Q: What does PET-MAD-S 1.6 (machine-learned potential) give for Hf₂GaSb₃ in P4̄m2?
A: The frequency of the lowest Γ-point optical mode (negative values denote imaginary frequencies) is 68.67 1/cm.

Task: estimate the optB88-vdW result for VZr₂S₃Se₃ in P3m1.
Answer: net magnetization 0.12 μB/atom

Q: What does r2SCAN+D3(BJ) give for In₃P₂As in P3̄m1 (+1% uniaxial deformation along [0001], cell otherwise fixed)?
A: The electronic DOS in a window of about ±0.2 eV centered on the Fermi energy is 0.454 states/eV per atom.

Q: What does DFT-PBEsol give for Sr2AuO2Br in R-3m?
A: The frequency of the lowest Γ-point optical mode (negative values denote imaginary frequencies) is 52.95 1/cm, the ε∞ (isotropic average) is 4.006, the n_avg (long-wavelength limit, mean over directions) is 2.002 and the ne − no is -0.006.

Task: estimate the DFT-PBEsol result for TaVGe in Fmmm.
Answer: vL (polycrystal) 5.247 km s⁻¹, S-wave velocity of the polycrystalline material 2.763 km s⁻¹ and Debye temperature (elastic) 370.6 K

Q: What does DFT-HSE06 give for Rb₃LaF₆ in C2/m?
A: The calculated band gap is 7.81 eV.

Q: What does HSE06+BSE give for K₂NaLuF₆ in I4/m (remark: doubtful)?
A: The lowest direct exciton binding energy is 3.666 eV, the EX (lowest bright state) is 5.979 eV and the 589 nm refractive index with excitonic contributions included is 1.469.

Task: estimate the AM05 result for MnCo2Ge in Fm-3m (at 10 GPa).
Answer: net magnetization 1.25 μB/atom
Experimentally, MnCo2Ge (Fm-3m) at ambient pressure has a saturation moment per atom of 1.278 μB (saturation magnetisation).

Q: What does LDA (VWN) give for Ti2Pd2LiAg in Amm2?
A: The electronic DOS in a window of about ±0.2 eV centered on the Fermi energy is 0.754 states/eV per atom.

Task: estimate the DFT-HSE06 result for La₅AgS₈ in F4̄3m.
Answer: volume 30.4 Å3/atom

Task: estimate the MACE-MPA-0 (machine-learned potential) result for CrIr5 in Cmmm.
Answer: formation enthalpy -0.13 eV/atom

Q: What does SevenNet-l3i5 (machine-learned potential) give for AuGaSe₂ in I4̄2m?
A: The formation enthalpy is -0.38 eV/atom.

Task: estimate the rMS-RPBEl result for VRu in P4/mmm.
Answer: formation enthalpy -0.28 eV/atom

Task: estimate the optB88-vdW result for Cu3Au-type NbIr₃ (under uniaxial strain of +3% in the [111] direction) (remark: without LO-TO splitting).
Answer: highest optical phonon frequency at Γ 175 1/cm

Task: estimate the r2SCAN+SOC result for Rb₂AcBiS₄ in P2/m (at 2 GPa).
Answer: volume 29.6 Å3/atom

Task: estimate the PET-MAD-S 1.6 (machine-learned potential) result for Ta2AlC MAX phase in P63/mmc (-2% biaxial strain in the (11-20) plane) (remark: without LO-TO splitting).
Answer: highest optical phonon frequency at Γ 643 1/cm

Task: estimate the DFT-PBEsol result for MgNi₂Al in P4/mmm.
Answer: volume 12.7 Å3/atom

Q: What does DFT-PBEsol give for Cs3TaS2Se2 in Fmm2 (-2% biaxial strain in the (001) plane)?
A: The frequency of the lowest Γ-point optical mode (negative values denote imaginary frequencies) is 31.77 1/cm.

Q: What does PET-OMat-S+D3(BJ) (machine-learned potential) give for tetragonal HfO₂ (at 2.5 GPa)?
A: The volume is 10.9 Å3/atom.
Experimentally, HfO2 (P21/c) at ambient pressure has a volume of 11.53 Å³/atom (diffraction).

Task: estimate the LAK result for Hf₄AlN₂Te in P6̄m2.
Answer: formation enthalpy -0.96 eV/atom

Q: What does DFT-PBEsol give for Zr₂PdIn in P4/mmm?
A: The frequency of the lowest Γ-point optical mode (negative values denote imaginary frequencies) is 93.97 1/cm, the phonon-limited in-plane resistivity ρab at 300 K is 25.64 μΩ·cm, the phonon-limited resistivity along the c axis at 300 K is 22.96 μΩ·cm, the electron-phonon coupling constant λ is 0.400 and the electron mean free path at 300 K is 5.861 nm.

Task: estimate the DFT-PBEsol result for BaTe₃ in Cmcm.
Answer: formation enthalpy -0.79 eV/atom

Task: estimate the DFT-PBEsol result for ZnY₃N in Pm3̄m.
Answer: frequency of the lowest Γ-point optical mode (negative values denote imaginary frequencies) 97.84 1/cm

Task: estimate the DFT-HSE06 result for B4NPAs2 in Pm.
Answer: calculated band gap 0.85 eV